formula, symmetry, system, method, remark, result, experiment
hexagonal La-Pt compound LaPt5, P6/mmm, -, AM05, doubtful: it includes the strain energy of another functional's geometry, formation energy per atom -0.7 eV/atom, -
Co4N, Pm-3m, -, PET-OMat-S (machine-learned potential), -, mean atomic volume 10 Å³/atom, -
3C-metallic silver, -, -, DFT (r2SCAN), -, mean atomic volume 17 Å³/atom, volume = 16.87 Å³/atom (diffraction)
monoclinic Al6N5P, Cm, -1% biaxial strain in the (001) plane, DFT-PBE, -, cell length a 11.87 Å; lattice constant b 3.208 Å; unit-cell parameter c 7.739 Å; calculated density 3.061 g/cc; average nearest-neighbor distance 1.935 Å; shortest P–neighbor distance in the first coordination shell 2.186 Å, -
rhombohedral Al2NP, R3m, -, DFT-PBEsol, -, incompressibility 111 GPa, -
monoclinic nickel palladium silicide (NiPdSi2), P2_1/m, -, SevenNet-0 (machine-learned potential), -, minimum optical phonon frequency ω_min at the Γ point (imaginary modes negative) 91.73 cm^-1, -
MgCd2HgSe4, Pmm2, -, MACE-MPA-0 (machine-learned potential), -, Voigt–Reuss–Hill shear modulus 13.90 GPa; VRH Young's modulus 37.35 GPa; isotropic Poisson ratio (VRH) 0.343; polycrystalline longitudinal sound velocity 3.297 km s⁻¹; polycrystalline transverse sound velocity 1.611 km s⁻¹; Debye characteristic temperature from elastic data 174.0 K, -
delafossite copper aluminum dioxide, R-3m, -, SevenNet-0 (machine-learned potential), -, incompressibility 164 GPa, bulk modulus = 200 GPa (high-pressure X-ray diffraction)
rhombohedral FePTe3, R-3, -, rev-vdW-DF2, -, density of states N(E) averaged over approximately EF ± 0.2 eV 0.585 states/eV per atom, -
orthorhombic AlB3N4, Pmm2, at 2 GPa, PET-OMAD-S+D3(BJ) (machine-learned potential), -, mean atomic volume 10 Å³/atom, -
orthorhombic Cu-Zn-Bi compound Cu6ZnBi, Pmm2, +1% biaxial strain in the (010) plane, DFT (r2SCAN), -, computed band-gap energy 0.0 eV, -
GaAlAsSb, P3m1, -1% biaxial strain in the (0001) plane, PET-MAD-S 1.6 (machine-learned potential), without LO-TO splitting, highest-frequency Γ mode without LO–TO splitting 360 cm^-1, -
ordered W0.5Mo0.5O3, -, 2D sheet, DFT-PBE, doubtful, CBM depth below vacuum 7.0 eV, -
Hf3S5Se, -, 2D sheet, optB88-vdW, doubtful, CBM depth below vacuum 5.3 eV, -
rhombohedral InBN2, R3m, -, DFT-PBEsol, -, mean atomic volume 10 Å³/atom, -
CdAs2SnS6, -, "sheet, on the lattice of CdP2SnS6", DFT-PBE, -, computed band-gap energy 1.0 eV, -
monoclinic Ru-Co compound RuCo, C2/m, -, SCAN, -, magnetic moment per atom 0.9 μB/atom, -
monoclinic iron nickel oxide (FeNiO2), C2/m, -, revPBE, -, formation energy per atom -0.8 eV/atom, -
tetragonal Ti-Ir-Cu compound Ti2IrCu, P4/mmm, -, MACE-MPA-0 (machine-learned potential), -, incompressibility 154 GPa, -
hexagonal HfN (hafnium(III) nitride), P6_3/mmc, -2% biaxial strain in the (0001) plane, DFT-PBE, -, minimum optical phonon frequency ω_min at the Γ point (imaginary modes negative) 130.2 cm^-1, -
monoclinic ZrTiGe2Si2, C2, +3% biaxial strain in the (001) plane, DFT (r2SCAN), -, mean atomic volume 17 Å³/atom, -
hexagonal Fe3N (triiron nitride), P6_322, -1% biaxial strain in the (11-20) plane, DFT-PBEsol, -, cell length a 4.555 Å; unit-cell parameter c 4.221 Å; calculated density 7.873 g/cc; average nearest-neighbor distance 1.869 Å; shortest Fe–neighbor distance in the first coordination shell 1.868 Å; longest Fe–neighbour distance in the first coordination sphere 1.881 Å, "unstrained Fe3N (P6322): a = 4.716, c = 4.394 Å (diffraction), density = 7.36 g/cm³"
orthorhombic SnCSi2O8, Immm, -, DFT-PBE, without LO-TO splitting, highest-frequency Γ mode without LO–TO splitting 922 cm^-1, -
M'-type yttrium orthotantalate, -, -2.4% biaxial strain in the (001) plane, DFT-PBE, -, mean atomic volume 12 Å³/atom, unstrained YTaO4 (P2/c): volume = 12.21 Å³/atom (diffraction)